First-principles data

Task: estimate the HSE12s result for monoclinic AlIn₄P₂Sb₃ (Cm).
Answer: calculated band gap 0.53 eV

Task: estimate the vdW-DF-cx result for monoclinic Ba₄Zn₂Bi₃Sb (Cm).
Answer: calculated band gap 0.00 eV

Task: estimate the BEEF-vdW result for orthorhombic Ru₃Co₅ (Pmm2).
Answer: calculated band gap 0.00 eV

Q: What does HSE06 give for Na3Bi3ZrS8 (R-3m)?
A: The calculated band gap is 2.55 eV.

Q: What does N12-SX give for a 2D form of monoclinic PtNiS₄ (P2/m) (layer count 2)?
A: The calculated band gap is 0.85 eV.

Task: estimate the SCAN result for Fr2AsOF5 (I4mm).
Answer: calculated band gap 3.93 eV

Q: What does HSE06 give for the (101̄1) face of rhombohedral La₄Zn₂In (R3̄m) (8.9 Å thick film)?
A: The calculated band gap is 0.00 eV.

Q: What does HSE06 give for the (101̄0) face of trigonal Ti₅V₇ (P3̄m1) (12.9 Å thick film)?
A: The calculated band gap is 0.00 eV.

Q: What does r²SCAN give for the (101) face of tetragonal Ti₃Mo₂Zn (P4/mmm) (12.0 Å thick film)?
A: The calculated band gap is 0.00 eV.

Q: What does HSE06 give for the (101) face of tetragonal BeCu₂I₄ (I4̄2m) (5.3 Å thick film)?
A: The calculated band gap is 4.12 eV.

Task: estimate the HSE06 result for the (010) face of monoclinic Ta₂NiGe (P2₁/m) (5.4 Å thick film).
Answer: calculated band gap 0.23 eV

Q: What does HSE06 give for CaMgAu2 (P4/mmm)?
A: The calculated band gap is 0.00 eV.

Q: What does vdW-DF-C09 give for the (010) face of monoclinic Zr₂Ti₃RuN₆ (C2/m) (4.6 Å thick film)?
A: The calculated band gap is 0.00 eV.

Task: estimate the GGA-PBEsol result for a (101̄0) slab of Mg₅Cu (approximately 9 Å in thickness, {11-20}-oriented in the parent hexagonal frame, silver in place of the outermost magnesium).
Answer: calculated band gap 0.00 eV

Task: estimate the GGA-PBEsol result for a (110) slab of TiRuRhZn (slab thickness of about 8 Å).
Answer: calculated band gap 0.00 eV

Task: estimate the r²SCAN result for a (101̄0) slab of MgRh₂ (t ≈ 13 Å, outermost Mg atoms replaced with Cd).
Answer: calculated band gap 0.00 eV

Q: What does HSE06 give for triclinic Ba₄Sn₃GeO₁₂ (P1)?
A: The calculated band gap is 4.05 eV.

Q: What does HSE06 give for tetragonal magnesium sulphide (MgS) (P4₂/mnm)?
A: The calculated band gap is 4.51 eV.

Task: estimate the r²SCAN result for YAu2 (I4/mmm).
Answer: calculated band gap 0.00 eV

Q: What does PBEsol+D3(BJ) give for a sheet of In2TeSe (Cm) (4 layers)?
A: The calculated band gap is 0.72 eV.

Q: What does HSE06 give for hexagonal Ti₄SnBiN₂ (P6̄m2)?
A: The calculated band gap is 0.00 eV.

Task: estimate the HSE06+D3(BJ) result for a 2D form of monoclinic Hf₂SSe₃ (P2₁/m) (1-layer).
Answer: calculated band gap 1.46 eV
Measurements on bulk Hf2SSe3 (alloy, P-3m1) find a band gap of 1.35 eV (300 K, optical absorption edge).

Q: What does HISS give for the (110) face of orthorhombic Cs₂Ni₃S₄ (Fmmm) (10.1 Å thick film)?
A: The calculated band gap is 0.95 eV.

Q: What does HSE06 give for the (110) face of cubic Ti₂MoCu (Fm3̄m) (6.5 Å thick film)?
A: The calculated band gap is 0.00 eV.